Simulation summary

Compound & Symmetry & Case & Functional & Remark & Highest zone-center phonon frequency [cm⁻¹] & lab value \\
\hline
LiGaAl & P63/mmc & - & PET-OMAD-S (machine-learned potential) & without LO-TO splitting & 364 & - \\
L12 Ni3Ge & Pm-3m & - & r2SCAN & without LO-TO splitting & 297 & - \\
α-gallium & - & - & MACE-MPA-0 (machine-learned potential) & without LO-TO splitting & 197 & highest zone-centre phonon 246 cm⁻¹ (Raman scattering) \\
La$_3$ScN & Pm$\bar{3}$m, no. 221 & - & MACE-MPA-0 (machine-learned potential) & without LO-TO splitting & 187 & - \\
KSnSb & P63mc & - & PET-OMAD-S+D3(BJ) (machine-learned potential) & without LO-TO splitting & 180 & - \\
A15 V$_3$Pt & - & - & MACE-MPA-0 (machine-learned potential) & without LO-TO splitting & 231 & - \\
Zr$_2$CN & P4/mmm, no. 123 & - & PBEsol & without LO-TO splitting & 522 & - \\
ScNi$_2$Si$_2$ & I4/mmm, no. 139 & - & PBEsol & without LO-TO splitting & 474 & - \\
hcp cadmium & P6$_3$/mmc, no. 194 & - & PET-OMat-S (machine-learned potential) & without LO-TO splitting & 101 & - \\
B1 scandium antimonide & - & +1% equibiaxial strain in (110) & PBE & without LO-TO splitting & 208 & - \\
CsCl-type CsBr & Pm-3m & at 8 GPa & PET-OMAD-S (machine-learned potential) & without LO-TO splitting & 129 & CsBr (Pm-3m) at ambient pressure: highest zone-centre phonon 76.39 cm⁻¹ (measured phonon dispersion) \\
δ-tungsten carbide & - & - & PBEsol & without LO-TO splitting & 622 & - \\
fluorite CdF2 & Fm-3m & - & PBEsol & without LO-TO splitting & 304 & highest zone-centre phonon 315 cm⁻¹ (300 K, Raman scattering) \\
AlB2-type niobium diboride & P6/mmm, no. 191 & ε = +2% along [11$\bar{2}$0], all other strain components zero & PBEsol & without LO-TO splitting & 794 & - \\
tetragonal lanthanum dicarbide & I4/mmm, no. 139 & - & PET-OMat-S (machine-learned potential) & without LO-TO splitting & 1645 & - \\
L12 ScGa$_3$ & - & -2.25% equibiaxial strain in (111) & r2SCAN & without LO-TO splitting & 279 & - \\
half-Heusler ScNiSb & - & - & PBEsol & without LO-TO splitting & 247 & - \\
B2 PdCu & Pm$\bar{3}$m, no. 221 & - & LDA & without LO-TO splitting & 230 & - \\
TiAgGa$_2$ & P4/mmm, no. 123 & - & PBEsol & without LO-TO splitting & 252 & - \\
3C-silicon carbide & F$\bar{4}$3m, no. 216 & - & GFN1-xTB (tight binding) & without LO-TO splitting & 687 & highest zone-centre phonon 797.5 cm⁻¹ (3C (zinc blende), 292 K, FTIR reflectance) \\
Zr$_2$Ag & I4/mmm, no. 139 & +1.5% equibiaxial strain in (001) & PBEsol & without LO-TO splitting & 203 & - \\
pyrite-type magnesium ditelluride & - & - & PBEsol & without LO-TO splitting & 227 & - \\
beta-Sn & I41/amd & -2.4% biaxial strain in the (001) plane, other dimensions held & PBEsol & without LO-TO splitting & 152 & Sn (β-Sn, I41/amd): highest zone-centre phonon 126.6 cm⁻¹ (Γ5 mode, zero-pressure value of fit to pressure data, Raman spectroscopy) \\
Ba$_2$PCl & R$\bar{3}$m, no. 166 & - & PBEsol & without LO-TO splitting & 222 & - \\
CdHgS2 & P3m1 & at 2 GPa & PBEsol & without LO-TO splitting & 305 & - \\
K$_2$AuP & Cmcm, no. 63 & - & PBEsol & without LO-TO splitting & 321 & - \\
C15 ZrMo$_2$ & - & - & PBEsol & without LO-TO splitting & 334 & - \\
rock-salt niobium carbide & - & -0.8% equibiaxial strain in (111) & MEAM (force field) & without LO-TO splitting & 536 & unstrained NbC (Fm-3m): zone-centre TO phonon 17 THz (zone-centre optical mode, TO and LO not distinguished) \\
cubic Laves phase YRh$_2$ & - & - & PET-OMAD-S (machine-learned potential) & without LO-TO splitting & 272 & - \\
TaSiC2 & R3m & - & PBEsol & without LO-TO splitting & 720 & - \\
blue gold (AuIn$_2$) & - & +2% equibiaxial strain in (111) & RPBE & without LO-TO splitting & 108 & - \\
zinc-blende gallium arsenide & F$\bar{4}$3m, no. 216 & uniaxially strained by +2.4% along [110] & PBEsol & without LO-TO splitting & 263 & unstrained GaAs (F-43m): highest zone-centre phonon 269 cm⁻¹ (far-infrared ellipsometry) \\